AM05 gives D022 Al3V [I4/mmm, tetragonal] a net magnetization of 0.00 μB per atom.
Experiment gives RuSc (Pm-3m) a formation enthalpy of -89 kJ/mol (give or take 0.023, by direct synthesis calorimetry). MS2 gives B2 RuSc a ΔH_f of -0.51 eV atom⁻¹.
Measurements on PtTe (R-3m) find a = 3.953, c = 19.794 Å (single crystal, 200 K, single-crystal X-ray diffraction). PBE0 gives rhombohedral PtTe [R-3m, rhombohedral] a cell length a of 3.986 Å and a c-axis lattice parameter of 20.123 Å.
In experiments on ZnHoCsTe3 (Cmcm), the band gap is 2.12 eV (approximate value). r2SCAN, corrected for spin-orbit coupling gives orthorhombic ZnHoCsTe3 [Cmcm, orthorhombic] (remark: 4f levels left out) a computed energy band gap of 1.54 eV.
In experiments on Ir (Fm-3m), the C44 is 270 GPa (0 K). r2SCAN gives Ir an elastic stiffness coefficient c33 of 635 GPa, an elastic stiffness coefficient c44 of 277 GPa and an elastic stiffness coefficient c66 of 277 GPa.
r2SCAN+D3 predicts that orthorhombic Cu2Y [Imma, orthorhombic] has an elastic stiffness coefficient c33 of 129 GPa, an elastic stiffness coefficient c44 of 12.9 GPa and an elastic stiffness coefficient c66 of 13.0 GPa.
Experimentally, MgB4 (Pnma) has a = 5.464, b = 4.428, c = 7.472 Å (diffraction, on the paper's own axes). BEEF-vdW gives orthorhombic MgB4 [Pnma, orthorhombic] a cell length a of 5.496 Å, a lattice parameter b of 4.399 Å and a c-axis lattice parameter of 7.417 Å.
When Rb2S (Fm-3m) is measured, a = 7.65 Å (antifluorite). PBE0 predicts that cubic Rb2S has a cell length a of 7.777 Å.
In the lab, AgI (P63mc) shows a band gap of 2.8 eV (wurtzite, 300 K). B3LYP predicts that wurtzite AgI has a computed energy band gap of 2.77 eV.
PBE predicts that NiCO3 [R-3c] has a computed smallest direct gap of 1.70 eV.
Experiment gives AuTeI (P21/c) an optical gap of 0.9 eV (approximate value, spectral reflectance). QSGW with the vertex gives monoclinic AuTeI [P21/c, monoclinic] (geometry optimized at the r²SCAN+rVV10 level) a computed smallest direct gap of 1.61 eV.
Experimentally, WCl4 (C2/m) has a formation enthalpy of -448 kJ/mol (298 K). r2SCAN+rVV10, corrected for spin-orbit coupling predicts that monoclinic WCl4 [C2/m, monoclinic] has a ΔH_f of -1.10 eV atom⁻¹.
In experiments on IrSe2 (Pnma), the volume is 19.35 Å³/atom (diffraction). optB88-vdW gives IrSe2 [Pnma] an average volume per atom of 20.4 Å^3/atom.
SCAN gives L12 Rh3Zr an incompressibility of 239 GPa.
When Ta2Ba3Se9 (P21/c) is measured, the volume is 28.37 Å³/atom (273 K, diffraction). MS2 predicts that monoclinic Ta2Ba3Se9 [P21/c, monoclinic] has an average volume per atom of 28.9 Å^3/atom.
vdW-DF-cx predicts that hexagonal In2SrAs2 [P63/mmc, hexagonal] has a ΔH_f of -0.62 eV atom⁻¹.
In experiments on In2HgS4 (Fd-3m), the volume is 22.57 Å³/atom (diffraction). HSE06+D3 gives In2HgS4 thiospinel an average volume per atom of 22.4 Å^3/atom.
B3LYP gives Ru2TiGe [Fm-3m] a computed energy band gap of 1.09 eV.
PBEsol gives H4B2O4 [P21/c] a computed energy band gap of 4.55 eV.
When EuB6 (Pm-3m) is measured, the C11 is 415 GPa (single crystal, 200 K, ultrasonic) and the C12 is 42 GPa (single crystal, 200 K, ultrasonic). r2SCAN+rVV10 gives cubic EuB6 [Pm-3m, cubic] an aggregate shear modulus of 117 GPa, a tensile modulus (isotropic) of 282 GPa, an aggregate Poisson's ratio of 0.206, an elastic stiffness coefficient c11 of 460 GPa, an elastic stiffness coefficient c12 of 10.1 GPa and an elastic stiffness coefficient c13 of 10.1 GPa.
As measured, FeS2 (Pa-3) has a formation enthalpy of -178 kJ/mol (pyrite, 298 K). PBE+D3 gives cubic FeS2 a ΔH_f of -0.69 eV atom⁻¹.
When Fe2Lu (Fd-3m) is measured, the ordered moment is 1.7 μB (C15 cubic Laves, for Fe, neutron diffraction). BEEF-vdW predicts that C15 Fe2Lu [Fd-3m, cubic] has a spin moment per Lu atom of 0.34 μ_B and a spin moment per Fe atom of 2.12 μ_B.
Measurements on VNaO3 (C2/c) find a formation enthalpy of -1150 kJ/mol. RPBE predicts that alpha-VNaO3 has a ΔH_f of -2.25 eV atom⁻¹.
Experimentally, K3Cu3Th2S7 (Pbcn) has a volume of 23.32 Å³/atom (273 K, diffraction). BLYP predicts that K3Cu3Th2S7 [Cmcm] has an average volume per atom of 25.8 Å^3/atom.
r2SCAN with independent particles and HSE06's gap, where absorption reaches 1 per μm gives orthorhombic Tb2Ba3P4S16 [Pbcn, orthorhombic] (geometry: r2SCAN) (remark: 4f levels left out) a computed optical bandgap of 3.56 eV.
As measured, ZnSiP2 (I-42d) has a = 5.4, c = 10.44 Å. revPBE gives chalcopyrite ZnSiP2 [I-42d] a cell length a of 5.455 Å and a c-axis lattice parameter of 10.591 Å.
As measured, Cs3As (P63cm) has a = 10.783, c = 11.147 Å (single crystal, 293 K, single-crystal X-ray diffraction). PBE gives hexagonal Cs3As [P63cm, hexagonal] a cell length a of 11.065 Å and a c-axis lattice parameter of 11.408 Å.
BEEF-vdW gives Pb7O4(BO3)Br3 [C2/c] (remark: it relaxed far from the starting structure) a cell length a of 17.109 Å, a lattice parameter b of 9.122 Å, a c-axis lattice parameter of 22.199 Å and a crystallographic angle β of 98.04 °.
revPBE predicts that orthorhombic VMgLiO4 [Cmcm, orthorhombic] has an electronic dielectric constant of 3.51.
r2SCAN gives triclinic MoZnO4 [P-1, triclinic] (r2SCAN-D4 optimized structure) (remark: of the electrons alone, at long wavelengths) a refraction index of 1.89 and an optical anisotropy Δn of 0.0617.
AM05 gives Ba3Sr2Ti5O15 [C2/m] a cell length a of 16.726 Å, a lattice parameter b of 5.580 Å, a c-axis lattice parameter of 6.834 Å and a crystallographic angle β of 105.80 °.
r2SCAN predicts that rhombohedral MnBi2Te4 [R-3m, rhombohedral] (remark: without LO-TO splitting) has a highest-frequency Γ mode without LO–TO splitting of 155 cm⁻¹.